MoS2Se2W in No. 8 by HSE06@PBE => calculated band gap 1.24 eV [observed: MoS2Se2W (alloy, P63/mmc): optical gap = 1.74 eV (nanostructure, UV-Vis absorbance)]
Al3GaTeSeS2 in P1 by HSE06@PBE => calculated band gap 2.33 eV
HfNbSe4 in No. 10, free-standing 2D crystal, 1 monolayer by PBE+D3(BJ) => calculated band gap 0.00 eV
α-molybdenum trioxide in No. 62, free-standing 2D crystal, layer count 2 by DFT (PBE) => calculated band gap 1.65 eV [observed: bulk MoO3 (orthorhombic alpha-MoO3, Pnma): band gap = 3.2 eV]
SSe3SnTi in No. 8, free-standing 2D crystal, 1 monolayer by optB86b-vdW => calculated band gap 0.00 eV
PdIr in R-3m, (10-11) surface, 7.1 Å film by DFT (r2SCAN) => calculated band gap 0.00 eV
InAlN2 in P3m1, (11-20) surface, 6.7 Å film by DFT (r2SCAN) => calculated band gap 1.42 eV [observed: Al0.5In0.5N (alloy, wurtzite, P63mc): optical gap = 2.56 eV (film, sputtered on sapphire, degenerate n-type 10^20-10^21 cm-3, Burstein-Moss shifted)]
CdO in Fm-3m, (001) surface, 9.4 Å film by hybrid DFT (HSE06) => calculated band gap 1.03 eV [observed: bulk CdO (Fm-3m): optical gap = 2.5 eV]
Al5N6Y in No. 12 by HSE06@PBE => calculated band gap 3.15 eV
Pb2SnSe2Te in I4/mmm by DFT (PBEsol) => calculated band gap 0.00 eV
cubic silver oxide(111) slab, thickness t = 10.9 Å by hybrid DFT (HSE06) => calculated band gap 1.50 eV [observed: bulk Ag2O (Pn-3m): band gap = 1.2 eV (approximate value)]
As2CoNi(11-20) slab in No. 164, thickness t = 3.6 Å by DFT (PBE) => calculated band gap 0.00 eV
α-tellurium dioxide(001) slab in No. 92, thickness t = 9.3 Å by DFT (PBEsol) => calculated band gap 2.40 eV [observed: bulk TeO2 (P41212): optical gap = 3.5 eV]
chalcopyrite silver indium sulfide in No. 122 by HSE06@PBE => calculated band gap 1.38 eV [observed: band gap = 1.9 eV (chalcopyrite, 298 K, low-temperature form)]
SSeSn in No. 156, free-standing 2D crystal, 1 monolayer by PBE+D3 => calculated band gap 0.91 eV [observed: SSeSn (alloy, P-3m1): band gap = 1.59 eV (nanostructure, diffuse reflectance)]
AlBN2(11-20) slab in No. 156, thickness t = 7.1 Å by r²SCAN+rVV10 => calculated band gap 2.85 eV
6H-cadmium iodide in No. 164, free-standing 2D crystal, 1 monolayer by hybrid DFT (HSE06) => calculated band gap 3.44 eV [observed: bulk CdI2 (phase not stated): band gap = 3.1 eV (bulk)]
WTiO4 in Pmma, (100) surface, 3.9 Å film by DFT (LDA) => calculated band gap 0.00 eV
indium monoselenide in No. 160, free-standing 2D crystal, layer count 3 by HSE06@PBE => calculated band gap 1.37 eV [observed: InSe (R3m): band gap = 1.62 eV (nanostructure, 4 layers, 300 K, Photoluminescence)]
CdMg2Te5Zn2(010) slab in No. 44, thickness t = 4.4 Å by DFT (LDA) => calculated band gap 2.31 eV
CuPt-ordered In0.5Ga0.5As(11-20) slab in No. 160, thickness t = 6.2 Å by hybrid DFT (HSE06) => calculated band gap 0.85 eV [observed: In0.5Ga0.5As (alloy): band gap = 0.8 eV (polycrystal, 100 K, direct, n = 5e16 to 2.5e18 cm-3, photoconductivity)]
rutile germanium dioxide(100) slab, thickness t = 4.5 Å by hybrid DFT (HSE06) => calculated band gap 4.10 eV [observed: bulk GeO2 (rutile, P42/mnm): band gap = 4.68 eV]
Fe3Re(0001) slab in No. 194, thickness t = 4.0 Å by DFT (PBE) => calculated band gap 0.00 eV
O6Sr2TiZr(100) slab in No. 87, thickness t = 8.4 Å by DFT (r2SCAN) => calculated band gap 3.36 eV
antimony trisulfide in No. 62, free-standing 2D crystal, layer count 2 by HSE06@PBE => calculated band gap 1.80 eV [observed: bulk Sb2S3 (Pnma): band gap = 1.68 eV]
Al in Fm-3m, (311) surface, 10.9 Å film by DFT (PBEsol) => calculated band gap 0.00 eV [observed: bulk Al (Fm-3m): band gap = 0 eV (a metal, no gap)]
Bi2Sb2Se3Te3, free-standing 2D crystal by hybrid DFT (HSE06) => calculated band gap 0.83 eV
Ge3SSeTe in No. 156 by DFT (r2SCAN) => calculated band gap 0.63 eV
wurtzite Si0.5Ge0.5 in No. 186 by r²SCANh => calculated band gap 1.12 eV [observed: Si0.5Ge0.5 (alloy, amorphous): optical gap = 1.43 eV (film, hydrogenated a-Si,Ge:H, about 50 at.% Ge, magnetron sputtered, Tauc plot)]
GeN8Si4Sn in No. 6 by HSE06@PBE => calculated band gap 4.21 eV
tungsten disulfide in No. 194, free-standing 2D crystal, 1 monolayer by DFT (LDA) => calculated band gap 1.99 eV [observed: WS2 (P63/mmc): band gap = 2.38 eV (nanostructure, 1 layer, 300 K, scanning tunnelling spectroscopy)]
In9Al2GaN12 in P31m by B3LYP => calculated band gap 1.67 eV